Calculated properties

* Pd3ZnIn2 in P4/mmm: DFT-PBEsol atomic volume 16.0 Å³/atom
* half-Heusler MnRhSb: DFT-PBEsol atomic volume 18.0 Å³/atom; vs measured: volume = 19.34 Å³/atom (diffraction)
* Na4Al2Sc2Te5Se3 in Cm, No. 8: DFT-PBEsol atomic volume 25.5 Å³/atom
* TaW3B4 in Cm, No. 8: DFT-PBEsol atomic volume 10.5 Å³/atom
* Zr2N2S in P-3m1: DFT-HSE06 atomic volume 14.4 Å³/atom; vs measured: volume = 14.43 Å³/atom (diffraction)
* Nb2TiSe6 in C2/m: r2SCAN+D3(BJ) atomic volume 21.8 Å³/atom
* Ag7Cu2 in C2/m, No. 12: DFT-HSE06 atomic volume 16.5 Å³/atom
* Cd3Mg2S4Se in Imm2, No. 44: SevenNet-l3i5 (machine-learned potential) atomic volume 20.4 Å³/atom
* Cs2RbMg12As9 in Cmmm: DFT-PBEsol atomic volume 26.2 Å³/atom
* PdNi5Te6Se2 in R3m, No. 160: MACE-MPA-0 (machine-learned potential) atomic volume 21.5 Å³/atom
* NbSe2 in Cm, No. 8: r2SCAN+D3(BJ) atomic volume 22.0 Å³/atom; vs measured: NbSe2 (P-6m2): volume = 21.56 Å³/atom (diffraction)
* cubic Laves phase LaCo2: r2SCAN+rVV10 atomic volume 16.1 Å³/atom